{"compound": "ScGeO", "space_group": "P4/nmm, #129", "method": "r²SCAN", "formation energy from the elements [eV atom⁻¹]": -2.22}
{"compound": "zirconium ditelluride", "space_group": "P-3m1, #164", "method": "vdW-DF3-opt2", "formation energy from the elements [eV atom⁻¹]": -0.89, "experiment": "formation enthalpy = -294.1 kJ/mol (powder, 298.15 K, fluorine combustion calorimetry)"}
{"compound": "LaYO2", "space_group": "R-3m, #166", "method": "r²SCAN", "formation energy from the elements [eV atom⁻¹]": -3.05}
{"compound": "La2O2Te", "space_group": "I4/mmm", "method": "r²SCAN", "formation energy from the elements [eV atom⁻¹]": -3.30}
{"compound": "MgAg5Hg2", "space_group": "Pbam, #55", "method": "r²SCAN+rVV10", "formation energy from the elements [eV atom⁻¹]": -0.06}
{"compound": "RhCuGa2", "space_group": "Cmme, #67", "method": "r²SCAN", "formation energy from the elements [eV atom⁻¹]": -0.47}
{"compound": "PrRu2Ge2", "space_group": "I4/mmm, #139", "method": "r²SCAN+rVV10", "formation energy from the elements [eV atom⁻¹]": -0.72}
{"compound": "Hf2Pd3Zn", "space_group": "P4mm, #99", "method": "r²SCAN", "formation energy from the elements [eV atom⁻¹]": -0.74}